Computed values

Ag8Al (space group I4/mmm) by DFT-PBEsol → mean atomic volume 16 Å^3/atom
C2F6Hg2O6S2 (space group P-1) by rVV10 → mean atomic volume 15 Å^3/atom [measured: volume = 15.53 Å³/atom (diffraction)]